At the DFT-PBEsol level, ordered In0.6Al0.4P0.8Sb0.2 (#8) shows a lowest optical phonon at the zone centre (negative if imaginary) of 36.80 cm⁻¹.

According to DFT-PBEsol, GeO2 (#182) has a formation energy of -1.51 eV/atom. Experiment gives GeO2 (phase not stated) a formation enthalpy of -554.8 kJ/mol (298 K).

At the DFT-r2SCAN level, Ga substituting for In (Ga_In) (site 2 of 3) in In6As5N (#157) (1/18 substitution) shows a lattice constant a of 7.208 Å, a lattice constant c of 6.802 Å, a mean distance from the doped site to its nearest neighbour of 1.983 Å and a change in volume per atom of -1.360 %.

According to DFT-r2SCAN, a two-dimensional crystal of ordered CrICl0.5Br1.5 (remark: doubtful) has a hole mass (harmonic mean over directions) of 4.536 m_e.

According to DFT (LDA), a slab model of the (010) surface of InPb intermetallic (film thickness ~10 Å, {110}-oriented with respect to the parent cubic axes, Mg in place of the outermost In) has a work function of 3.90 eV.

According to HSE06@PBE, ordered MgSn0.25Ge0.25Si0.5O3 (#1) has a calculated band gap of 4.67 eV.

According to MACE-MPA-0 (machine-learned potential), MnP-type NiGe (100) (5.4 Å slab) has a surface energy of 1.41 J/m2.

At the DFT-PBEsol level, ordered Mg0.4Zn0.6O (#44) shows a lattice constant a of 3.233 Å, a lattice constant b of 16.09 Å and a lattice constant c of 4.560 Å.

According to DFT-PBEsol, YOI (#129) (remark: doubtful: it includes the strain energy of another functional's geometry) has a formation energy of -2.92 eV/atom.

According to DFT-PBEsol, Zr2CN (110) (#123) (9.2 Å slab) has a work function of 3.13 eV.

At the SevenNet-l3i5 (machine-learned potential) level, a neutral Ni-on-Si antisite in NiSi2 (Fm-3m) (24-atom cell, Ni-rich) shows a formation energy of -1.18 eV.

According to DFT-PBE, TiHf2NbC4 (C2/m) (remark: doubtful: it includes the strain energy of another functional's geometry) has a formation energy of -0.90 eV/atom.

At the PET-MAD-S 1.6 (machine-learned potential) level, the (010) surface of SrCaH4 (Pmc21) (6.9 Å film) shows a surface energy of 0.67 J/m2.

According to MACE-MPA-0 (machine-learned potential), AlGa2N2P (#8) has a formation energy of -0.47 eV/atom.

At the DFT (LDA) level, a sheet of WMoO6 (Pm) (2 layers) (remark: doubtful) shows an ionization energy of 7.96 eV.

According to PBE+D3(BJ), a two-dimensional crystal of ZrSn2Se6 (zirconium tin selenide) (#12) (thickness 1 layer) has an ionization energy of 5.82 eV.

At the DFT-PBEsol level, Al2GaP2N (100) (#44) (3.6 Å slab) shows a mean distance to the nearest neighbour of 2.075 Å, a distance between the film's outermost nuclei of 4.115 Å and a shortest distance between two atoms of 1.802 Å.

According to DFT-r2SCAN, Co substituting for vanadium (Co_V) in VOCl (#59) (dopant: Co, 25%) has a density of states within about 0.4 eV of the Fermi level of 0.307 states/eV per atom, a spin polarisation near the Fermi level of 99.07 %, a net spin moment of the cell of 8 μB and a largest spin moment on one atom of 2.611 μB.

According to DFT-r2SCAN, In substituting for Pb (In_Pb) (site 2 of 2) in Pb4SnTe5 (lead tin telluride) (#166) (dopant: In, 8.33%) has a lattice constant a of 4.586 Å, a lattice constant c of 56.16 Å, a mean distance from the doped site to its 6 nearest neighbours of 3.188 Å and a change in volume per atom of -0.932 %.

At the DFT-PBEsol level, Nb substituting for Al in B2 AlRu (Pm-3m) (25% Nb) shows a density of states within about 0.4 eV of the Fermi level of 0.529 states/eV per atom.

At the mBJ level, a neutral Si vacancy (site 2 of 2) in GeSi3O8 (Cmmm) (24-atom cell) shows a net spin moment of the cell of 4 μB and a largest spin moment on one atom of 0.635 μB.

At the optB88-vdW level, a neutral vacancy on the S sublattice (V_S) (next to 3 Cd and 1 Zn) in ordered Cd0.5Zn0.5S (#156) (36-atom simulation cell, with respect to the elemental phases) (remark: doubtful: it includes the strain energy of another functional's geometry) shows a formation energy of 1.66 eV.

According to DFT-PBEsol, the (010) surface of Fe3Co intermetallic (#65) (8.1 Å slab) (remark: doubtful: it includes the strain energy of another functional's geometry) has a surface energy of 2.74 J/m2.

According to DFT-PBE, the (100) surface of InAg3 intermetallic (#139) (8.4 Å slab) (remark: doubtful: the k-mesh, or the interpolation on it, may be too coarse) has a density of states within about 0.2 eV of the Fermi level of 0.369 states/eV per atom.

At the DFT-PBE level, Br substituting for S (Br_S) in SnHfSSe3 (#156) (1/4 substitution) shows a calculated gap between filled and empty levels of 0.000 eV.

At the DFT-PBEsol level, TaWMo (P3m1) shows a density of states within about 0.4 eV of the Fermi level of 0.511 states/eV per atom.

According to DFT-PBEsol, alpha-PbO2-type SnO2 (Pbcn) has a lattice constant a of 4.747 Å, a lattice constant b of 5.757 Å, a lattice constant c of 5.254 Å, a density of 6.971 g/cm³, a mean distance to the nearest neighbour of 2.043 Å and a mean distance from Sn to its 6 nearest neighbours of 2.077 Å. In the lab, SnO2 (Pbcn) shows a = 4.714, b = 5.727, c = 5.214 Å (powder, X-ray diffraction, on the paper's own axes). In the lab, SnO2 (rutile, P42/mnm) shows a density of 6.85 g/cm³.

According to rev-vdW-DF2, a two-dimensional crystal of orpiment (As2S3) (thickness 1 layer) has an electron affinity of 3.99 eV.

According to DFT-PBE, KYC4 (potassium yttrium carbide) (#12) has a transverse speed of sound in a polycrystal of 2.633 km/s and an elastic Debye temperature of 332.4 K.

At the DFT-PBEsol level, B substituting for C (B_C) (site 1 of 2) in W2Nb3C2N3 (#156) (dopant: B, 25%) shows a density of states within about 0.4 eV of the Fermi level of 0.257 states/eV per atom.

At the DFT-PBE level, ordered Cd0.6Hg0.4Se0.2Te0.8 (100) (#119) (7.0 Å slab) shows an ionization energy of 5.12 eV.

At the MACE-MPA-0 (machine-learned potential) level, a neutral O vacancy (4-fold site) in InAl3O6 (R3) (40-atom cell, from the pure elements) shows a formation energy of 5.50 eV.